Computed values

According to DFT-PBE, wurtzite mercury selenide (in the unit cell of CdSe) has an arithmetic mean of the Voigt and Reuss shear moduli of 12.44 GPa, an E_VRH of 34.45 GPa, a C11 of 67.87 GPa, a C12 of 45.21 GPa, a C13 of 36.31 GPa and a C33 of 77.89 GPa. Measurements on unstrained HgSe (F-43m) find a shear modulus of 14.8 GPa (isotropic average of measured elastic constants).
At the DFT-PBEsol level, cubic LiNi in Pm-3m, #221 (remark: doubtful) shows an average DOS within approximately ±0.2 eV of the Fermi level of 0.831 states/eV per atom.
According to DFT-r2SCAN, tetragonal niobium phosphide in I41md, #109 (+1% biaxial (001) strain at constant perpendicular cell length) has a strain-induced change in total energy of 4.870 meV/atom and an avg. in-plane stress (+ = tension) of 4.762 GPa.
According to DFT-PBE, orthorhombic Sc3AlN4 in Cmmm, #65 (remark: without LO-TO splitting) has a maximum zone-center phonon frequency (no LO-TO splitting) of 679 cm-1.
According to PW91, a sheet of MoSSe (on the lattice of GeSSe) (remark: doubtful) has an average DOS within approximately ±0.2 eV of the Fermi level of 0.454 states/eV per atom.
At the DFT-PBEsol level, cubic NiMo2 in Fm-3m, #225 shows a mass density of 9.050 g/cc, a mean nearest-neighbor separation of 2.463 angstrom, an a of 5.687 angstrom and a Mo-site bond length averaged over the 4 nearest neighbours of 2.463 angstrom.
At the DFT-PBE level, Mg5Co9As7 in P-6 (remark: doubtful: it includes the strain energy of another functional's geometry) shows a ΔH_f of -0.2 eV/atom.
At the PET-OMAD-S (machine-learned potential) level, monoclinic Zr2Ti3N5 in C2/m, #12 (+1% uniaxial deformation along [001]) shows an average volume per atom of 10 Å³ per atom.